Crystal	Symmetry	System	expt.	Method	Result
monoclinic BCl5GeH3PSn	P2_1/m	external pressure of 1 GPa	-	r²SCAN+D3(BJ)	calculated direct band gap 2.311 eV
PbAg2GeO4	I222	at 16 GPa	-	SCAN	calculated direct band gap 1.467 eV
orthorhombic O2S	Aea2	external pressure of 1 GPa	-	DD-PBE0	calculated direct band gap 7.312 eV
La2YLi3O6	C2/m	-	-	mBJ	calculated direct band gap 5.460 eV
triclinic C9H6FeO8	P-1	external pressure of 1.5 GPa	-	HSE06+D3(BJ)	calculated direct band gap 3.705 eV
PtZr3S6Se2	R-3m	-	-	LAK	calculated direct band gap 0.879 eV
Ge2SSe	Pmn21	+1.6% biaxial strain in the (010) plane	unstrained Ge2SSe (alloy, Pnma): smallest direct gap 1.38 eV (polarised absorption and photoreflectance)	rev-vdW-DF2	calculated direct band gap 1.117 eV
monoclinic Na5NpO6	C2/m	-	-	DFT-HSE06	calculated direct band gap 3.289 eV
CdPb4S5	I4/mmm	-2% uniaxial strain along [100]	-	GW (G₀W₀@HSE06)	calculated direct band gap 1.358 eV
SrO	P63/mmc	-2% biaxial strain in the (11-20) plane	unstrained SrO (phase not stated): smallest direct gap 5.79 eV (2 K, at X)	DFT-HSE06	calculated direct band gap 4.607 eV; median optical transition energy 10.74 eV; energy difference ΔE with respect to the unstrained lattice 8.567 meV atom⁻¹; mean in-plane stress (negative in compression) -4.111 GPa
orthorhombic CdHg3S2Se2	Cmm2	at the lattice parameters of Hg3PbS2Se2	-	revM11	calculated direct band gap 4.854 eV
monoclinic AuH2LiS2	Pm	-	-	DFT-HSE06	calculated direct band gap 1.778 eV
tetragonal GeHf2O8Si	P-4m2	ε_biax = +1% in the (001) plane	-	HSE06@PBE	calculated direct band gap 4.865 eV
cubic O3PbSi	Pm-3m	-	-	WC	calculated direct band gap 3.104 eV
Cs2TiWN4	I-4	-	-	PBEsol0+SOC	calculated direct band gap 3.237 eV
triclinic C2H5N11O2	P-1	-	-	HSE06+D3	calculated direct band gap 3.373 eV